Calculated properties

A neutral Ir-on-Ni antisite (next to 4 Co, 4 Ir and 4 Ni) in Co₃IrMoNi₃ in P4̄m2 (simulation box of 32 atoms) was studied in r2SCAN meta-GGA, where its mean outward shift of the defect site's first shell of neighbours equals 0.028 Å and its largest shift of a host atom equals 0.045 Å.
MoRu2Ni2 in I4mm was studied in DFT (PBEsol), where its formation energy equals 0.13 eV/atom.
Within HISS, MgZr4InC2 in P-6m2 is found to have a density of states within about 0.4 eV of the Fermi level of 0.380 states/eV per atom.
Within r2SCAN meta-GGA, a neutral H interstitial in PbTi2SnO6 in Amm2 (30-atom cell, from the pure elements) (remark: doubtful: it includes the strain energy of another functional's geometry) is found to have a formation energy of 1.37 eV.
N substituting for O in KAlC2O6 in R-3 (4.17% N) was studied in DFT-LDA (remark: doubtful), where its calculated widest gap near the Fermi level equals 2.990 eV.
Within HSE06 hybrid DFT, a (001)-oriented surface of CuNi in I4₁/amd (5.2 Å slab) is found to have a calculated band gap of 0.00 eV.
YCd7Se8 in Fmm2 (close pair) was studied in PET-OMat-S (machine-learned potential), where its interaction energy of the pair (negative for attraction) equals 0.469 eV.
Within r2SCAN meta-GGA, a (112̄0)-oriented surface of Bi₂O₆Sr in P3̄1m (8.4 Å slab) is found to have an ionization energy of 7.22 eV.
Within r2SCAN meta-GGA, a (101̄0)-oriented surface of Au₆Ba₂Ge₃ in P6̄2m (13.6 Å slab) is found to have a work function of 3.10 eV.
A neutral N vacancy (site 2 of 6) in ordered In₀.₁₂₅Ga₀.₂₅Al₀.₆₂₅N in Pmm2 (32 atoms per supercell, pure elements as reference) was studied in DFT (PBEsol), where its formation energy equals 4.13 eV.
Y3PtIn3Sn2 in P-62m was studied in HSE06 hybrid DFT, where its density of states within about 0.2 eV of the Fermi level equals 0.480 states/eV per atom.
In replacing Ge in Ge₄IrRh in Fddd (1 out of 16) was studied in DFT-LDA, where its density of states within about 0.4 eV of the Fermi level equals 0.433 states/eV per atom.
The (0001) surface of Ta3W in R-3m (5.6 Å film) was studied in TM (remark: doubtful: it includes the strain energy of another functional's geometry), where its surface energy equals 3.50 J/m2.
ordered Hf₀.₅Zr₀.₅Pd₆In in I4/mmm was studied in HSE06 hybrid DFT, where its volume equals 16.0 Å³/atom.
Within SCAN, Al₈As₁₂GaIn₃ in Cm is found to have a hole mass (harmonic mean over directions) of 0.227 m_e.
Within PBEsol+DMFT, Ag4CuNi4 in C2/m is found to have a calculated band gap of 0.00 eV.
Within DFT (PBEsol), Mg2Sc2Zr in I4/mmm (remark: without LO-TO splitting) is found to have a highest zone-center phonon frequency of 248 cm-1.
A (100)-oriented surface of BiInSe₃ in Pnma (9.8 Å slab) was studied in HSE06 hybrid DFT, where its calculated band gap equals 1.44 eV. In experiments on BiInSe3 (alloy, R-3m), the band gap is 0.85 eV (film, optical).
Within DFT-LDA, a (0001) film of Ti3Mo2 (about 9 Å thick ({111} on the underlying cubic axes), with V for the outermost Ti) (remark: doubtful) is found to have a work function of 4.42 eV.
Zr4AgZn in P4/mmm was studied in HSE06 hybrid DFT, where its calculated band gap equals 0.00 eV.
Within SevenNet-l3i5 (machine-learned potential), Y replacing Ca in CaO₃Ru in P6₃22 (1 out of 6) is found to have a substitution energy of -1.95 eV.
Within r2SCAN meta-GGA, a neutral Nb vacancy (4-fold site) in BaNb₅O₈ in P4/m (simulation box of 28 atoms) is found to have a mean outward shift of the defect site's first shell of neighbours of 0.015 Å and a largest shift of a host atom of 0.112 Å.
AlNZr₆ in R3̄ was studied in vdW-DF-C09 (remark: doubtful: it includes the strain energy of another functional's geometry), where its formation energy equals -0.64 eV/atom.
A film, in (001) orientation, of Cu₃Sn (thickness ~10 Å, In replacing the outermost Sn atoms) was studied in HSE06 hybrid DFT, where its calculated band gap equals 0.00 eV.
Within HSE06 hybrid DFT, Si replacing Co in gamma′-Co₃Ta (1 out of 24) (remark: doubtful: it includes the strain energy of another functional's geometry) is found to have a substitution energy of -1.30 eV.
Within r2SCAN meta-GGA, a neutral C-on-N antisite (site 1 of 5) in CN₅Ta₅V in P3m1 (simulation box of 48 atoms) is found to have a mean outward shift of the defect site's first shell of neighbours of -0.006 Å and a largest shift of a host atom of 0.016 Å.
Ba₂O₁₈Ru₇ in P1̄ was studied in HSE06 hybrid DFT, where its density of states within about 0.4 eV of the Fermi level equals 0.363 states/eV per atom.
Within SevenNet-l3i5 (machine-learned potential), the (10-11) surface of Co4Pd in R-3m (4.4 Å film) is found to have a surface energy of 2.06 J/m2.
A neutral P vacancy in AlBaO₈P₂ in P3̄m1 (36 atoms per supercell, pure elements as reference) was studied in r2SCAN meta-GGA, where its formation energy equals 14.75 eV.
Within r2SCAN meta-GGA, a (100)-oriented surface of Co₄Fe₅ in I4/mmm (8.4 Å slab) is found to have a net magnetic moment of 2.45 μB/atom.
A neutral Sb vacancy (8-fold site) in MnSb₂Yb in P4/nmm (simulation box of 32 atoms) was studied in HSE06 hybrid DFT (remark: 4f levels left out), where its calculated gap between filled and empty levels equals 0.000 eV.
The (11-20) surface of KCuTe in P63/mmc (11.0 Å film) was studied in HSE12s, where its electron affinity equals 2.33 eV.